DFT results

LaBrI₂ (#63), +1.5% equibiaxial strain in (010)
functional: HSE06+D3
cell length a: 4.410 Å
b lattice parameter: 14.03 Å
c lattice constant: 10.09 Å
D_calc: 5.028 g/cm³
mean nearest-neighbour (NN) spacing: 3.136 Å
minimum first-shell coordination distance d_min of I: 3.316 Å

SnZrSSe₃ (#156), under an applied pressure of 1.5 GPa
functional: r2SCAN+rVV10
cell length a: 3.751 Å
c lattice constant: 11.91 Å
D_calc: 5.477 g/cm³
mean nearest-neighbour (NN) spacing: 2.647 Å

NaK₂H₂F (#8), +1.2% equibiaxial strain in (001)
functional: r²SCAN
cell length a: 19.60 Å
b lattice parameter: 3.769 Å
c lattice constant: 6.480 Å
D_calc: 1.802 g/cm³
mean nearest-neighbour (NN) spacing: 2.551 Å
minimum first-shell coordination distance d_min of K: 2.585 Å

LaSrO₄ (#8), +2.25% equibiaxial strain in (100)
functional: r²SCAN
cell length a: 6.841 Å
b lattice parameter: 4.186 Å
c lattice constant: 6.964 Å
D_calc: 4.880 g/cm³
mean nearest-neighbour (NN) spacing: 2.020 Å
maximum distance from O to its first-shell neighbors: 2.626 Å

GeSi11C2 (R3m), -0.8% uniaxial strain along [0001]
functional: r²SCAN
cell length a: 3.658 Å
c lattice constant: 62.93 Å
D_calc: 2.770 g/cm³
mean nearest-neighbour (NN) spacing: 2.164 Å
minimum first-shell coordination distance d_min of Ge: 2.298 Å
maximum distance from Ge to its first-shell neighbors: 2.360 Å

AgBa₂NaBr₆ (#146)
functional: r²SCAN
cell length a: 7.785 Å
c lattice constant: 19.91 Å
D_calc: 4.218 g/cm³
mean nearest-neighbour (NN) spacing: 2.943 Å

ScGaAlN3 (I4mm), +3% biaxial strain in the (110) plane
functional: HSE
cell length a: 3.063 Å
c lattice constant: 12.99 Å
D_calc: 5.013 g/cm³
mean nearest-neighbour (NN) spacing: 2.048 Å
minimum first-shell coordination distance d_min of Sc: 2.111 Å
maximum distance from Sc to its first-shell neighbors: 2.270 Å

ZrMgNa₂Se₄ (#10), +1% equibiaxial strain in (010)
functional: r²SCAN
cell length a: 6.888 Å
b lattice parameter: 3.917 Å
c lattice constant: 7.308 Å
D_calc: 4.233 g/cm³
mean nearest-neighbour (NN) spacing: 2.781 Å
minimum first-shell coordination distance d_min of Se: 2.701 Å

AgTaZr (#129)
functional: r²SCAN
cell length a: 3.418 Å
c lattice constant: 9.852 Å
D_calc: 10.96 g/cm³
mean nearest-neighbour (NN) spacing: 2.876 Å

cubic FeBaO₃, +1.2% equibiaxial strain in (111)
functional: r²SCAN
cell length a: 3.964 Å
D_calc: 6.433 g/cm³
mean nearest-neighbour (NN) spacing: 2.143 Å
minimum first-shell coordination distance d_min of Fe: 1.982 Å
maximum distance from Fe to its first-shell neighbors: 1.982 Å
εzz (z normal to the (111) plane): -0.559 %
measured: unstrained FeBaO3 (cubic perovskite, Pm-3m): a = 3.97 Å (powder); unstrained FeBaO3 (perovskite type): density = 6.303 g/cm³ (X-ray cell volume)

wurtzite ZnTe (P63mc)
functional: r²SCAN
cell length a: 4.312 Å
c lattice constant: 7.101 Å
D_calc: 5.605 g/cm³
mean nearest-neighbour (NN) spacing: 2.647 Å
minimum first-shell coordination distance d_min of Zn: 2.647 Å
maximum distance from Zn to its first-shell neighbors: 2.652 Å
measured: a = 4.31, c = 7.09 Å (wurtzite, 298 K); ZnTe (zincblende, F-43m): density = 5.65 g/cm³ (300 K)

ordered Sc₀.₅Al₀.₅N (#160), +2% uniaxial strain parallel to [0001]
functional: GGA-PBEsol
cell length a: 3.235 Å
c lattice constant: 16.53 Å
D_calc: 3.325 g/cm³
mean nearest-neighbour (NN) spacing: 1.959 Å
minimum first-shell coordination distance d_min of N: 1.915 Å
maximum distance from N to its first-shell neighbors: 2.155 Å

tetragonal HfSrO₃ (#140), +1.5% equibiaxial strain in (110)
functional: r²SCAN
cell length a: 5.765 Å
c lattice constant: 8.419 Å
D_calc: 7.459 g/cm³
mean nearest-neighbour (NN) spacing: 2.196 Å
minimum first-shell coordination distance d_min of O: 2.065 Å
maximum distance from O to its first-shell neighbors: 2.105 Å
measured: unstrained HfSrO3 (perovskite): density = 7.74 g/cm³ (from unit-cell volume)

Mg₃N₂ (#194), +3% equibiaxial strain in (0001)
functional: r²SCAN
cell length a: 3.558 Å
c lattice constant: 11.90 Å
D_calc: 2.569 g/cm³
mean nearest-neighbour (NN) spacing: 2.085 Å
minimum first-shell coordination distance d_min of N: 2.037 Å
maximum distance from N to its first-shell neighbors: 2.258 Å
measured: unstrained Mg3N2 (Ia-3): density = 2.712 g/cm³ (298 K)

wolframite-type TaGaO₄, -0.5% uniaxial strain parallel to [100]
functional: r²SCAN
cell length a: 4.571 Å
b lattice parameter: 5.586 Å
c lattice constant: 4.974 Å
D_calc: 8.228 g/cm³
mean nearest-neighbour (NN) spacing: 1.925 Å
minimum first-shell coordination distance d_min of Ga: 1.951 Å
measured: TaGaO4 (P2/c): a = 4.592, b = 5.569, c = 4.965 Å (powder, Rietveld refinement, on the paper's own axes)

NaAuPbSe2 (P2/c)
functional: r²SCAN
cell length a: 7.325 Å
b lattice parameter: 4.898 Å
c lattice constant: 7.859 Å
D_calc: 7.028 g/cm³
mean nearest-neighbour (NN) spacing: 2.642 Å
angle between the a and c axes of the conventional cell: 101.3 °